Simulation summary

MgZnO2, (010) surface slab, ~11 Å slab cut parallel to {10-10} of the hexagonal parent structure, with Cu occupying the outermost Mg sites; PW91; net magnetic moment μ 0.09 Bohr magnetons per atom
MgSnZn4O6 (Cm, No. 8); PBE (remark: doubtful: the cell and its end members may not have kept one structure); MgZn2O3–SnZn2O3 mixing energy (Cm endmembers as reference) 26.34 meV per atom
molybdenum mononitride (P6_3/mmc, No. 194); r2SCAN; a-axis lattice constant 2.845 Å; c 11.39 Å
beta-indium monoselenide, free-standing 2D crystal, number of layers: 3; r2SCAN+D3(BJ); cleavage energy 0.26 J/m2
WSiC2 (P3m1, No. 156), (11-20) slab, 7.7 Å thick film; PBEsol; workfunction 4.64 eV
B2 AlPd (Pm-3m, No. 221), (110) slab, 10.8 Å thick film; PBE; mean density of states in a window of roughly ±0.2 eV centred on E_F 0.341 states/eV per atom
WMoN (P2/m, No. 10), (110) slab, 9.9 Å thick film; RPBE; mean density of states in a window of roughly ±0.2 eV centred on E_F 0.593 states/eV per atom
NbW (Cmmm, No. 65); LDA; mean density of states in a window of roughly ±0.2 eV centred on E_F 0.643 states/eV per atom; average electron speed at the Fermi level 7.336 10⁵ m/s
La4AsN3 (Pm-3m, No. 221); r2SCAN (remark: doubtful: the gap is so narrow that the bands may be inverted); orientationally averaged effective hole mass (harmonic average) 0.154 m₀
molybdenum diphosphide (Cmc2_1, No. 36), (010) slab, 11.2 Å thick film; revPBE; workfunction 4.70 eV
Bi2Sb4Se2Te7 (Cm, No. 8); PBE+D3 (remark: doubtful: it includes the strain energy of another functional's geometry); formation energy from the elements -0.19 eV atom⁻¹
Ti3N2 (R-3c, No. 167); PBEsol; mean density of states in a window of roughly ±0.4 eV centred on E_F 0.495 states/eV per atom
Cs6InAs3 (P2_1/m, No. 11); PBE; a-axis lattice constant 10.83 Å; unit cell dimension b 6.466 Å; c 12.46 Å [expt.: a = 10.469, b = 6.356, c = 12.208 Å (diffraction structure determination, on the paper's own axes)]
NaLiAl2S4 (P3m1); HSE06@PBE; calculated electronic band gap 1.39 eV
ZrVWC2 (R3m), (11-20) surface, 6.2 Å film; r2SCAN; workfunction 3.52 eV
TaNbN2 (P-6m2); PBE; mean density of states in a window of roughly ±0.2 eV centred on E_F 0.196 states/eV per atom; average electron speed at the Fermi level 4.258 10⁵ m/s; G_Hill 208.6 GPa; Young's modulus (Voigt–Reuss–Hill average) 516.1 GPa; C11 615.6 GPa; C12 208.0 GPa
Ta2SiC (P4/mmm, No. 123); PBE; polycrystalline shear wave velocity 3.132 km s⁻¹; Debye temperature (elastic) 429.1 K
tetragonal scheelite BVO, bismuth-site indium (In_{Bi}), 1 of 4 replaced; r2SCAN+rVV10; ΔE_sub -0.49 eV
ZrTiSi2 (Pmc2_1, No. 26), (010) slab, 15.4 Å thick film; PBEsol; surface energy σ 2.54 J/m2
TaMo, (100) surface slab, about 10 Å thick, with titanium in place of the outermost tantalum; PBE; workfunction 3.63 eV
CrIr3Si4 (R3, No. 146); PET-OMat-S (machine-learned potential); mean atomic volume 13.6 A^3/atom
AlSc4N5 (I4/m, No. 87); PBEsol; mean atomic volume 10.6 A^3/atom
AlInGa2S6 (R3); RPBE; CBM effective mass 0.12 m₀
Al2PAs (R3m, No. 160), phosphorus-site nitrogen (NP), 1 of 7 replaced; PBEsol; ΔE_sub -0.30 eV
NiFe (C2/m), (100) surface, 16.4 Å film; PBE; mean density of states in a window of roughly ±0.2 eV centred on E_F 0.994 states/eV per atom; spin polarization near the Fermi level -66.78 %; maximum spin magnetic moment on a single atom 2.826 μ_B
BaSr2Co3O6 (C2, No. 5); LDA; calculated electronic band gap 0.00 eV
hafnium monosilicide (P6_3/mmc, No. 194); PBE; mean atomic volume 20.1 A^3/atom [expt.: HfSi (Pnma): volume = 16.97 Å³/atom (diffraction)]
BPS4 (I-4), (100) surface, 10.6 Å film; PW91; ionization energy 5.60 eV
ZrTiS4 (P-3m1, No. 164); r2SCAN+D3(BJ)-ATM; calculated widest band gap in the vicinity of the Fermi level 0.562 eV; calculated energy gap between occupied and unoccupied states 0.562 eV
orthorhombic nickel germanide, (100) slab, 10.5 Å thick film; PBE; mean density of states in a window of roughly ±0.2 eV centred on E_F 0.431 states/eV per atom
delta-Ni2Al3 (P-3m1), (0001) surface, 9.8 Å film; PBE; surface energy σ 1.69 J/m2
NbTaSi2 (Amm2), (010) surface, 4.9 Å film; PBE; mean nearest-neighbor separation 2.589 Å; film thickness t from the outermost nuclear positions 3.275 Å; shortest interatomic contact 2.566 Å